Calculated properties

Within DFT-PBE, Ag2AlO4Sc [P-3m1] is found to have an energy of formation of -2.05 eV per atom.
In4GaP5 [Imm2] was studied in DFT-PBE, where its hole mass (harmonic mean over directions) equals 0.103 m_e.
In experiments on GaAlO3 (alloy, R-3c), the band gap is 6.45 eV (film, XPS energy-loss onset). Within HSE06@PBE, GaAlO3 [R-3] (+0.8% biaxial strain in the (0001) plane) is found to have a calculated band gap of 5.35 eV.
Within DFT-PBE, BiGaGeS4 [I-4m2] is found to have a lattice constant a of 5.470 Å, a lattice constant c of 10.50 Å, a density of 5.070 g/cm³ and a mean distance to the nearest neighbour of 2.580 Å.
Within SCAN, Si4TiZr [Amm2] ((100)-plane biaxial strain: -3.6%) is found to have a density of states within about 0.2 eV of the Fermi level of 0.213 states/eV per atom.
Al2C2TaZr3 [P3m1] (+1.5% strain applied along the [0001] axis) was studied in LAK, where its calculated band gap equals 0.00 eV.
NbVN2 [P-62m] was studied in DFT-r2SCAN, where its density of states within about 0.4 eV of the Fermi level equals 0.138 states/eV per atom.
Mn2PtPd [Pmmm] (+2.4% uniaxial strain along [100]) was studied in DFT-PBEsol (remark: doubtful: the run may have ended in a false, metastable or unconverged electronic or spin state), where its density of states within about 0.4 eV of the Fermi level equals 0.529 states/eV per atom.
In experiments on Fe4N (Pm-3m), the ordered moment is 2.01 μB (γ' antiperovskite, for Fe, face-centre site Fe II). Fe4N [Pm-3m] was studied in DFT-PBE, where its density of states within about 0.2 eV of the Fermi level equals 0.976 states/eV per atom, its spin polarisation near the Fermi level equals -59.27 % and its largest spin moment on one atom equals 2.940 μB.
ScInGaN3 [I4mm] was studied in DFT-PBE (remark: doubtful), where its hole mass (harmonic mean over directions) equals 0.738 m_e.
FeGeNi2 [P4/mmm] ((001)-plane biaxial strain: -2%) was studied in DFT-r2SCAN (remark: not the ground state; doubtful), where its energy relative to the unstrained cell equals 7.873 meV/atom and its mean in-plane stress, positive in tension equals -6.088 GPa.
HgInZn2 [F-43m] was studied in PET-OMat-S (machine-learned potential), where its energy of formation equals 0.14 eV per atom.
Within DFT-PBE, MoTi [Cmmm] (+3% strain applied along the [001] axis) (remark: doubtful) is found to have an energy relative to the unstrained cell of 6.780 meV/atom.
CaGa2O6Zr [R32] was studied in MACE-MPA-0 (machine-learned potential), where its lowest optical phonon at the zone centre (negative if imaginary) equals -245.3 cm⁻¹.
Within optB88-vdW, CF5Y3 [P-62m] is found to have a mean electron mass of 0.60 electron masses.
Within SevenNet-l3i5 (machine-learned potential), AlAuGa [F-43m] is found to have a longitudinal speed of sound in a polycrystal of 3.379 km/s, a transverse speed of sound in a polycrystal of 1.073 km/s and an elastic Debye temperature of 135.9 K.
Zr2N2O [I4/mmm] was studied in DFT-r2SCAN, where its bulk modulus equals 157 GPa.
Within DFT-PBE, Ge2HfO6Zr [P4/mmm] is found to have a density of 6.095 g/cm³, a mean distance to the nearest neighbour of 2.222 Å, a lattice constant a of 5.818 Å, a lattice constant c of 4.113 Å and a mean distance from the Ge site to its 12 nearest neighbours of 2.909 Å.
Experimentally, Al0.25Ga0.25In0.5P (alloy, F-43m) has a band gap of 2.25 eV (disordered alloy, at direct-indirect crossover composition). AlGaIn2P4 [I-4] was studied in DFT-PBEsol, where its calculated band gap equals 1.43 eV.
Within DFT-PBEsol, GePt2Si [P21/m] is found to have a volume of 15.6 Å³ per atom.
Within PBE0@PBE, CdClHO [P63mc] (+2.4% strain applied along the [11-20] axis) is found to have a calculated smallest direct gap of 4.560 eV.
Experiment gives unstrained O3W (P21/c) a smallest direct gap of 3.5 eV (direct optical gap, photoelectrochemical). hexagonal O3W [P6/mmm] (applied [11-20]–[1-100] shear of +1.5%) was studied in DFT-PBE, where its calculated smallest direct gap equals 1.328 eV.
Cd4HgS5 [Cm] was studied in vdW-DF-C09, where its volume equals 24.6 Å³ per atom.
AlBi2FeO6 [R3] ((0001)-plane biaxial strain: +3%, cell clamped out of plane) was studied in DFT-r2SCAN (remark: not the ground state), where its mean distance to the nearest neighbour equals 1.997 Å, its shortest distance from Al to its first shell of neighbours equals 1.900 Å and its longest distance from Al to its first shell of neighbours equals 2.031 Å.